Calculated properties

1. YIn3GaN5 (#160), at the lattice parameters of ScIn3GaN5: GW (G₀W₀@HSE06) theoretical band gap 1.36 eV
2. Cu2SnGaP4 (#82): MACE-MPA-0 (machine-learned potential) elastic constant C44 26.27 GPa, Poisson's ratio (Hill average) 0.368
3. Ag2SiS3 (#9), at p = 6 GPa: HSE06 theoretical smallest direct gap 2.907 eV
4. CsLiCu2Br4 (#23): BLYP formation energy -1.26 eV per atom
5. In3Ga3SSe5 (#8): rVV10 formation energy -0.53 eV per atom
6. Pb3Hg2S3Te2 (R3m): r2SCAN volume 27.2 Å³ per atom
7. NbRh (P2/m), at 9 GPa: r2SCAN density of states within about 0.2 eV of the Fermi level 0.922 states/eV per atom
8. YIn2AlN4 (#6): RS-DDH theoretical band gap 1.79 eV
9. orthorhombic silicon(IV) sulfide: r2SCAN+D3(BJ) lowest optical phonon at the zone centre (negative if imaginary) 82.39 cm⁻¹
10. Ti2Si (#140): LDA formation energy -0.73 eV per atom
11. BaSiF6 (barium silicofluoride) (#166), uniaxially strained by +3% along [0001], zero transverse strain: LDA theoretical smallest direct gap 7.589 eV
12. HgBi2 (#164): r2SCAN+rVV10 volume 32.0 Å³ per atom
13. NaBiSe2 (#166): PBEsol lowest optical phonon at the zone centre (negative if imaginary) 77.80 cm⁻¹
14. Al2Y (#139): PET-OMAD-S (machine-learned potential) formation energy -0.28 eV per atom [expt.: Al2Y (Fd-3m): formation enthalpy = -160.4 kJ/mol (Calvet calorimetry)]
15. Ga2SiS (#122): r2SCAN+D4 lowest optical phonon at the zone centre (negative if imaginary) 84.92 cm⁻¹, mean electronic relative permittivity 10.18, long-wavelength refractive index (mean over directions) 3.190
16. BaYBS4 (C2/m): SevenNet-0 (machine-learned potential) bulk modulus 42 GPa